DFT (LDA) predicts that Pt2Ni (0001) (P-3m1) (6.5 Å thick layer) has a computed band gap of 0.0 eV. Experiment gives BaO (Fm-3m) an ionisation energy of 5 eV (photoemission threshold). rev-vdW-DF2 predicts that rock salt barium oxide (001) (14.0 Å thick layer) has an ionization energy of 3.4 eV. Experimentally, bulk TiO2 (rutile, P42/mnm) has a band gap of 3.03 eV (bulk). DFT-PBE gives rutile titanium dioxide (001) (P42/mnm) (4.5 Å thick layer) a computed band gap of 1.4 eV. MACE-MPA-0 (machine-learned potential) gives Ti2Co3GeSi3 (Amm2) a volume of 13 Å³/atom. DFT-r2SCAN gives Pb6S3SeTe2 (100) (C2/m) (13.2 Å thick layer) an electron affinity of 3.6 eV. vdW-DF-C09 predicts that vanadium on the Re site in cubic rhenium trioxide (substituted fraction x = 1/8) has a density of states within about 0.4 eV of the Fermi level of 0.221 states/eV per atom. revPBE+D3(BJ) gives In4SbP3 (P-43m) a shear modulus (Hill average) of 26.18 GPa, a Young's modulus (Hill average) of 68.43 GPa, a highest zone-centre vibration of the computed cell of 305.2 cm⁻¹, an energy of mixing from InSb and InP in the F-43m structure of 39.09 meV/atom, a Poisson's ratio (Hill average) of 0.307 and a Vickers hardness (empirical estimate) of 3.954 GPa. DFT (LDA) predicts that Sn4HfGe3N8 (Pm) has a mean distance from Ge to its 4 nearest neighbours of 1.864 Å and a mean distance from Hf to its 4 nearest neighbours of 2.035 Å. DFT (LDA) gives the point defect As_P in BaPtP (P213) (substituted fraction x = 1/16) a substitution energy of 0.4 eV. DFT (LDA) predicts that Ti2ZrNbO8 (C222) has a net magnetic moment of 0.0 μB/atom. DFT-PBEsol predicts that the point defect H_i[0] in copper (Fm-3m) (27-atom supercell) has a largest shift of a host atom of 0.039 Å. DFT-PBEsol predicts that NaY2CuS4 (Cmcm) (remark: doubtful) has a static dielectric constant of 20. PBE+D3 gives a two-dimensional crystal of Sn4S7Se (Cm) (1-layer slab) (remark: doubtful) a mean electron effective mass of 0.37 m_e. In the lab, CdTe (F-43m) shows a formation enthalpy of -24.3 kcal/mol (298 K). DFT-PBE gives zinc-blende CdTe (F-43m) a formation energy of -0.5 eV/atom. PBE+D3(BJ) gives a sheet of Sn2GeS2Se4 (Cm) (1 layer) a mean electron effective mass of 0.34 m_e. PBE+D3(BJ) predicts that a two-dimensional crystal of W2S3Te (Pmn21) (N = 3 layers) has a mean distance to the nearest neighbour of 2.458 Å, a height between the outermost atoms of 16.36 Å and a mean spacing of the layers of 6.416 Å. Experimentally, HfSiO4 (I41/amd) has a formation enthalpy of -2050 kJ/mol (powder, 298 K, drop solution calorimetry). DFT-PBE gives hafnium silicate (Pmmm) a formation energy of -2.8 eV/atom. MACE-MPA-0 (machine-learned potential) predicts that PdNiGeSi (110) (Pmm2) (4.7 Å thick layer) has a surface energy of 0.7 J/m2. DFT-PBE predicts that the (001) surface of MgSiO3 (C2/m) (11.1 Å film) has a surface energy of 1.4 J/m2. DFT-PBE predicts that a two-dimensional crystal of Sn2SSe (Pmc21) (1-layer slab) (remark: doubtful) has an electron affinity of 3.4 eV. DFT-PBEsol gives Cd5Se2Te3 (100) (I-4m2) (9.0 Å thick layer) an electron affinity of 4.1 eV. optB88-vdW predicts that SnSiGe2O8 (Immm) has a volume of 10 Å³/atom. DFT-PBEsol gives Zn3Si2GeP6 (P31m) a formation energy of -0.2 eV/atom. DFT-PBE predicts that TaRu2Al (P4/mmm) has a density of states within about 0.2 eV of the Fermi level of 0.227 states/eV per atom and a mean Fermi velocity of 4.868 10⁵ m/s.